Computed values

[PBE] TiN, using the ZrN cell parameters: single-crystal elastic constant C44 = 121.9 GPa, isotropic Poisson ratio (VRH) = 0.141, longitudinal wave speed cL in a polycrystal = 6.607 km s⁻¹, vt (polycrystal) = 4.270 km s⁻¹, θD^el = 607.0 K; vs experiment: unstrained TiN (cubic, Fm-3m): Poisson's ratio = 0.19; unstrained TiN (rock-salt (B1), Fm-3m): Debye temperature = 636 K
[PET-MAD-S 1.6 (machine-learned potential)] GeTa2C2Sn [P3m1]: single-crystal elastic constant C44 = 45.37 GPa
[Stillinger-Weber (force field)] Cd3Zn3S5Te [P3m1]: single-crystal elastic constant C44 = 30.97 GPa, isotropic Poisson ratio (VRH) = 0.299, longitudinal wave speed cL in a polycrystal = 5.263 km s⁻¹, vt (polycrystal) = 2.819 km s⁻¹, θD^el = 326.5 K
[PBEsol] Sc2BAlN4 [P4/mmm]: single-crystal elastic constant C44 = 166.4 GPa, isotropic Poisson ratio (VRH) = 0.207, longitudinal wave speed cL in a polycrystal = 10.09 km s⁻¹, vt (polycrystal) = 6.131 km s⁻¹, θD^el = 950.3 K
[rigid-ion Morse (force field)] Mg2GeSiO6 [R3]: single-crystal elastic constant C44 = 63.83 GPa, isotropic Poisson ratio (VRH) = 0.302, longitudinal wave speed cL in a polycrystal = 8.563 km s⁻¹, vt (polycrystal) = 4.559 km s⁻¹, θD^el = 714.0 K
[MACE-MPA-0 (machine-learned potential)] Ta3Te4 [P6_3/m]: single-crystal elastic constant C44 = 51.66 GPa, isotropic Poisson ratio (VRH) = 0.258, longitudinal wave speed cL in a polycrystal = 3.271 km s⁻¹, vt (polycrystal) = 1.869 km s⁻¹, θD^el = 209.2 K
[SevenNet-l3i5 (machine-learned potential)] NaLiSe2 [P6_3/mmc]: single-crystal elastic constant C44 = 3.79 GPa, isotropic Poisson ratio (VRH) = 0.406, longitudinal wave speed cL in a polycrystal = 2.857 km s⁻¹, vt (polycrystal) = 1.136 km s⁻¹, θD^el = 135.0 K
[MACE-MPA-0 (machine-learned potential)] HgInAlTe4 [I-4]: single-crystal elastic constant C44 = 19.38 GPa
[MACE-MPA-0 (machine-learned potential)] ScInAl2Se6 [R3]: single-crystal elastic constant C44 = 22.29 GPa, isotropic Poisson ratio (VRH) = 0.325, longitudinal wave speed cL in a polycrystal = 4.326 km s⁻¹, vt (polycrystal) = 2.203 km s⁻¹, θD^el = 258.1 K
[MACE-MPA-0+D3(BJ) (machine-learned potential)] GaAlP2 [P3m1], using the GaAlAs2 cell parameters: single-crystal elastic constant C44 = 37.85 GPa, isotropic Poisson ratio (VRH) = 0.202, longitudinal wave speed cL in a polycrystal = 6.309 km s⁻¹, vt (polycrystal) = 3.855 km s⁻¹, θD^el = 445.9 K
[PBEsol] Ag: single-crystal elastic constant C44 = 53.21 GPa; vs experiment: C44 = 46.1 GPa
[PBEsol] SnPbSi6 [P-42m] (remark: doubtful): single-crystal elastic constant C44 = 52.50 GPa, isotropic Poisson ratio (VRH) = 0.266, longitudinal wave speed cL in a polycrystal = 5.361 km s⁻¹, vt (polycrystal) = 3.029 km s⁻¹, θD^el = 347.5 K
[PET-OMat-S (machine-learned potential)] Ni12HgAl3 [P4/mmm]: single-crystal elastic constant C44 = 101.5 GPa, isotropic Poisson ratio (VRH) = 0.322, longitudinal wave speed cL in a polycrystal = 5.577 km s⁻¹, vt (polycrystal) = 2.857 km s⁻¹, θD^el = 419.3 K
[MACE-MPA-0 (machine-learned potential)] PbGe9 [R3m]: single-crystal elastic constant C44 = 25.65 GPa, isotropic Poisson ratio (VRH) = 0.292, longitudinal wave speed cL in a polycrystal = 4.252 km s⁻¹, vt (polycrystal) = 2.303 km s⁻¹, θD^el = 261.8 K
[LDA] TlIn2P3 [I-4m2] (remark: doubtful): single-crystal elastic constant C44 = 39.08 GPa, isotropic Poisson ratio (VRH) = 0.309, longitudinal wave speed cL in a polycrystal = 4.270 km s⁻¹, vt (polycrystal) = 2.244 km s⁻¹, θD^el = 253.9 K
[MACE-MPA-0 (machine-learned potential)] BaSnTe2 [R-3m]: single-crystal elastic constant C44 = 28.37 GPa
[MACE-MPA-0 (machine-learned potential)] Hf2ZrNbO8 [R3m]: single-crystal elastic constant C44 = 163.7 GPa, isotropic Poisson ratio (VRH) = 0.337, longitudinal wave speed cL in a polycrystal = 6.754 km s⁻¹, vt (polycrystal) = 3.352 km s⁻¹, θD^el = 504.6 K
[PET-MAD-S 1.6 (machine-learned potential)] HfZrSi2S8 [P422]: single-crystal elastic constant C44 = 48.80 GPa
[MACE-MPA-0 (machine-learned potential)] CdS [P6_3mc], using the CdSe cell parameters: single-crystal elastic constant C44 = 15.52 GPa, isotropic Poisson ratio (VRH) = 0.225, longitudinal wave speed cL in a polycrystal = 3.456 km s⁻¹, vt (polycrystal) = 2.059 km s⁻¹, θD^el = 217.6 K; vs experiment: unstrained CdS (P63mc): Poisson's ratio = 0.364 (isotropic average of measured elastic constants), longitudinal speed of sound = 4.25 km/s (single crystal, low temperature, resonant Brillouin scattering), Debye temperature = 219 K; unstrained CdS (hexagonal, point group 6mm, P63mc): transverse speed of sound = 1800 m/s (single crystal, shear mode); unstrained CdS (wurtzite, P63mc): C44 = 14.6 GPa
[PET-MAD-S 1.6 (machine-learned potential)] Hf2TiC3 [I4/mmm]: single-crystal elastic constant C44 = 162.3 GPa, isotropic Poisson ratio (VRH) = 0.183, longitudinal wave speed cL in a polycrystal = 6.639 km s⁻¹, vt (polycrystal) = 4.134 km s⁻¹, θD^el = 595.5 K
[PET-OMat-S (machine-learned potential)] Sb2RuFeO6 [R3]: single-crystal elastic constant C44 = 14.58 GPa
[PBEsol] TiRu2Al [Fm-3m], using the TiNi2Al cell parameters: single-crystal elastic constant C44 = 138.1 GPa, isotropic Poisson ratio (VRH) = 0.328, longitudinal wave speed cL in a polycrystal = 7.499 km s⁻¹, vt (polycrystal) = 3.797 km s⁻¹, θD^el = 547.8 K
[SevenNet-l3i5 (machine-learned potential)] SrAl2ZrO6 [P4/mmm]: single-crystal elastic constant C44 = 122.6 GPa, isotropic Poisson ratio (VRH) = 0.251, longitudinal wave speed cL in a polycrystal = 7.996 km s⁻¹, vt (polycrystal) = 4.612 km s⁻¹, θD^el = 700.3 K
[PET-MAD-S 1.6 (machine-learned potential)] 3R-AgGaO2: single-crystal elastic constant C44 = 13.75 GPa, isotropic Poisson ratio (VRH) = 0.359